DFT results

PBE0@PBE run on wurtzite aluminum nitride (P63mc, no. 186), (11-20)-oriented surface, t_film = 7.8 Å finished: E_vac − E_CBM = 2.31 eV; vs lab value: AlN (wurtzite, P63mc): electron affinity = 1.9 eV (298 K)
DFT (PBEsol) run on tetragonal In5As3Sb2 (I-4m2, no. 119), (100)-oriented surface, t_film = 4.4 Å finished: E_vac − E_CBM = 3.84 eV
HSE06@PBE run on monoclinic aluminum bromide (C2/m, no. 12), 2D form, 1-layer slab finished: E_vac − E_CBM = 2.61 eV
PBE+D3(BJ) run on hexagonal indium monotelluride (P63/mmc, no. 194), 2D form, 2 layers thick finished: E_vac − E_CBM = 4.10 eV
rev-vdW-DF2 run on GeSb2Se4, sheet (remark: doubtful) finished: E_vac − E_CBM = 4.96 eV
r2SCAN meta-GGA run on hexagonal sodium antimonide, (0001)-oriented surface, t_film = 18.9 Å finished: E_vac − E_CBM = 1.87 eV; vs lab value: Na3Sb (P63/mmc): electron affinity = 2.1 eV
DFT-LDA run on Sn3ZnO4 (I4mm), sheet, 2 layers (remark: doubtful) finished: E_vac − E_CBM = 3.71 eV
BLYP run on monoclinic LaAsO3 (P21/m, no. 11), (001)-oriented surface, t_film = 12.1 Å finished: E_vac − E_CBM = 1.94 eV
rev-vdW-DF2 run on monoclinic HfZr2TiSe8 (P2/m, no. 10), 2D form, 1-layer slab finished: E_vac − E_CBM = 5.47 eV
DFT-LDA run on monoclinic W2MoS3Se3 (Cm, no. 8), 2D form, 2 layers thick (remark: doubtful) finished: E_vac − E_CBM = 4.47 eV
DFT (PBEsol) run on orthorhombic titanium orthosilicate (Cmmm, no. 65), (100)-oriented surface, t_film = 9.4 Å finished: E_vac − E_CBM = 6.86 eV
PBE+D3(BJ) run on rhombohedral BiSbSeTe2 (R3m, no. 160), 2D form, 1-layer slab (remark: doubtful) finished: E_vac − E_CBM = 4.38 eV
DFT (PBE) run on germanium nitride, film, in (0001) orientation,, thickness ~8 Å, P replacing the outermost N atoms finished: E_vac − E_CBM = 4.75 eV
DFT (PBE) run on Ga4AlP5, film, in (100) orientation,, t_film ≈ 9 Å, surface ∥ parent {310}_cubic, outermost Ga → B finished: E_vac − E_CBM = 4.60 eV
DFT (PBEsol) run on BiSbSTe2, 2D form (remark: doubtful) finished: E_vac − E_CBM = 5.07 eV
DFT (PBE) run on monoclinic SnSi3 (C2/m, no. 12), (110)-oriented surface, H-terminated 3.9 Å slab finished: E_vac − E_CBM = 2.58 eV
DFT (PBEsol) run on germanium dioxide, film, in (001) orientation,, thickness ~7 Å, Hf replacing the outermost Ge atoms finished: E_vac − E_CBM = 2.41 eV
HSE06 hybrid DFT run on zinc-blende gallium antimonide (F-43m, no. 216), (110)-oriented surface, t_film = 8.6 Å finished: E_vac − E_CBM = 3.74 eV; vs lab value: electron affinity = 4.06 eV (single crystal, (110) face, photoelectric threshold minus gap)
r²SCAN+D4 run on α-CdSO4 (Pmn21), (100) surface, 13.1 Å film finished: E_vac − E_CBM = 4.58 eV
DFT (PBE) run on rhombohedral Al2CS (R3m, no. 160), (11-20)-oriented surface, t_film = 8.6 Å finished: E_vac − E_CBM = 3.98 eV
r2SCAN meta-GGA run on hexagonal HCdOCl (P63mc, no. 186), (11-20)-oriented surface, t_film = 9.1 Å finished: E_vac − E_CBM = 3.78 eV
HSE06 hybrid DFT run on monoclinic Bi2Sb2SeTe5 (Pm, no. 6), 2D form, 3 layers thick (remark: doubtful) finished: E_vac − E_CBM = 4.54 eV
r²SCAN+D3(BJ)-ATM run on BP (R-3m), (11-20) surface, 8.1 Å film finished: E_vac − E_CBM = 5.04 eV
r2SCAN meta-GGA run on Bi2Sb2S3Te3, 2D form finished: E_vac − E_CBM = 4.64 eV
DFT-LDA run on zinc-blende ZnS (F-43m, no. 216), (110)-oriented surface, t_film = 5.8 Å finished: E_vac − E_CBM = 4.02 eV; vs lab value: electron affinity = 3.8 eV ((110) face, photoemission ionisation energy minus band gap)
optB86b-vdW run on WS2, sheet finished: E_vac − E_CBM = 4.11 eV
PW91 run on tetragonal TiTaO4 (I41md, no. 109), (110)-oriented surface, t_film = 9.5 Å finished: E_vac − E_CBM = 4.53 eV
DFT (PBE) run on tetragonal Ga3P2As (I-4m2, no. 119), (100)-oriented surface, t_film = 7.8 Å finished: E_vac − E_CBM = 3.99 eV
DFT (PBEsol) run on rhombohedral InAlO3 (R3c, no. 161), (11-20)-oriented surface, t_film = 5.2 Å finished: E_vac − E_CBM = 4.81 eV
PBEsol+D3(BJ) run on rhombohedral Ga2SeS (R3m, no. 160), 2D form, 3 layers thick (remark: doubtful) finished: E_vac − E_CBM = 3.98 eV
HSE06+D3(BJ) run on germanium carbide, 2D form finished: E_vac − E_CBM = 2.47 eV
DFT (PBEsol) run on rhombohedral Ga5PAs2Sb2 (R3m, no. 160), (11-20)-oriented surface, t_film = 8.2 Å finished: E_vac − E_CBM = 4.05 eV